First-principles data

MgGa2Te4 in Ama2 was studied in GGA-PBEsol, where its onset of strong absorption (10 per μm) equals 1.653 eV, its reflectance at 589 nm equals 33.75 %, its refractive index at 589 nm equals 3.450, its extinction coefficient at 589 nm equals 1.013, its refractive index at 193 nm equals 1.256 and its extinction coefficient at 193 nm equals 2.260. ordered GeTe0.5S1.5 in C2 ([010] axis strained uniaxially by +0.5%) was studied in revTPSS (remark: doubtful), where its hole mass (harmonic mean over directions) equals 0.723 m_e. Zr3TaSe8 in R-3m was studied in r2SCAN+rVV10, where its lattice constant a equals 7.412 Å, its lattice constant c equals 19.08 Å, its density equals 5.962 g/cm³ and its mean distance to the nearest neighbour equals 2.636 Å. Within SevenNet-l3i5 (machine-learned potential), TaIr2 in Fd-3m (lattice parameters set to TaCo2 values) is found to have a shear modulus (Hill average) of 206.8 GPa, a Young's modulus (Hill average) of 558.2 GPa, an elastic constant C11 of 766.9 GPa, an elastic constant C12 of 542.7 GPa, an elastic constant C44 of 311.4 GPa and a Poisson's ratio (Hill average) of 0.349. In the lab, ZrSiO4 (amorphous) shows a band gap of 6.0 eV. Within PBE0@PBE, ZrSiO4 in R-3m is found to have a theoretical band gap of 4.01 eV. ordered MgGa0.5Al1.5O4 in R3m ((10-10) in-plane biaxial strain of -1.2%) was studied in r²SCAN, where its electron effective mass equals 0.38 electron masses. Within LDA, Ti4AlSn in P-6m2 is found to have a formation energy of -0.37 eV per atom. FeIr2Rh in I-4m2 was studied in HSE (remark: doubtful: it includes the strain energy of another functional's geometry), where its formation energy equals -0.19 eV per atom. ordered Hf0.6Ti0.4SSe in Cm ((010) in-plane biaxial strain of -2%) was studied in vdW-DF-cx, where its density of states within about 0.4 eV of the Fermi level equals 0.224 states/eV per atom. Within GGA-PBEsol, NbZn2 in I4/mmm is found to have a bulk modulus of 140 GPa. GdCo2Ge2 in I4/mmm was studied in PBEsol+DMFT, where its largest lasting moment of a d shell in the paramagnet equals 0.184 μB, its largest instantaneous moment of a d shell equals 1.413 μB and its mass enhancement of the quasiparticles equals 1.317. Nb6Cr5Ni in Immm was studied in HISS, where its volume equals 14.5 Å³ per atom. LaNiO2 in P4/mmm (+1.6% uniaxial strain along [001]) was studied in optPBE-vdW, where its magnetic moment equals 0.04 μB per atom. Within optB88-vdW, PbO in F-43m is found to have an energy relative to the P4/nmm structure of 174.8 meV/atom. HgInGa4Se8 in P-42m was studied in optB86b-vdW (remark: doubtful: it includes the strain energy of another functional's geometry), where its formation energy equals -0.45 eV per atom. Within GGA-PBEsol, RaSrSTe in R3m is found to have a volume of 35.3 Å³ per atom. Within SevenNet-0 (machine-learned potential), ordered CdS0.75Te0.125Se0.125 in Pm is found to have a bulk modulus of 46 GPa. CsZnInCl6 in P312 was studied in PBEsol+D3, where its formation energy equals -1.54 eV per atom. Pt5PbP in P4/mmm (+2.4% biaxial strain in the (110) plane, other dimensions held) was studied in HSE, where its density of states within about 0.2 eV of the Fermi level equals 0.249 states/eV per atom, its energy relative to the unstrained cell equals 24.32 meV/atom and its mean in-plane stress, positive in tension equals 9.232 GPa. IrCo6Pt in P-6m2 was studied in HSE, where its magnetic moment equals 1.69 μB per atom. Experiment gives unstrained Ar (solid, Fm-3m) an electron mass of 0.5 m_e (from Wannier series of Xe impurity, impurity exciton spectra). Within r2SCAN+D3(BJ), face-centered cubic Ar (ε_biax = +1.6% in the (111) plane, all other strains zero) is found to have an electron effective mass of 0.57 electron masses. ZrTa2Al4 in I4/mmm was studied in GGA-PBEsol, where its volume equals 17.3 Å³ per atom. Hf3PtSe7Te in P3m1 was studied in MACE-MPA-0 (machine-learned potential) (remark: doubtful: it includes the strain energy of another functional's geometry), where its formation energy equals -1.10 eV per atom. ordered Cs0.75Na0.25Te in Immm ([001] axis strained uniaxially by -0.8%) was studied in PET-OMAD-S (machine-learned potential), where its volume equals 46.2 Å³ per atom. Within r²SCAN, CoGaAl2 in Cmcm (-3% biaxial strain in the (010) plane) is found to have a longest distance from Al to its first shell of neighbours of 2.397 Å and a strain normal to the (010) plane of 2.250 %. Within HLE16, HfZrPdS6 in P1 ((010) in-plane biaxial strain of -1%) is found to have a theoretical smallest direct gap of 1.170 eV. Sn2Ge in Fm-3m was studied in LDA, where its density of states within about 0.2 eV of the Fermi level equals 0.400 states/eV per atom, its mean Fermi velocity equals 9.725 10⁵ m/s, its elastic constant C11 equals 57.30 GPa, its elastic constant C12 equals 50.90 GPa and its elastic constant C44 equals -1.75 GPa. Si2H2Cl4 in P21/c (under 3 GPa) was studied in rVV10, where its theoretical band gap equals 4.18 eV. Ag3Zn in Pm-3m (lattice parameters set to Ag3Hg values) was studied in GGA-PBEsol, where its density of states within about 0.2 eV of the Fermi level equals 0.287 states/eV per atom and its mean Fermi velocity equals 11.52 10⁵ m/s. Within HSE, Ba2TiRuO6 in P4/mmm (P4/mmm order with 33% unlike pairs) is found to have a theoretical band gap of 0.00 eV. Experiment gives HgCN2 (P21/c) a volume of 15.25 Å³/atom (diffraction). HgCN2 in R-3m was studied in PET-OMAD-S (machine-learned potential), where its volume equals 13.9 Å³ per atom. Within GGA-PBEsol, ScAl6GaN8 in P3m1 is found to have a theoretical band gap of 2.77 eV.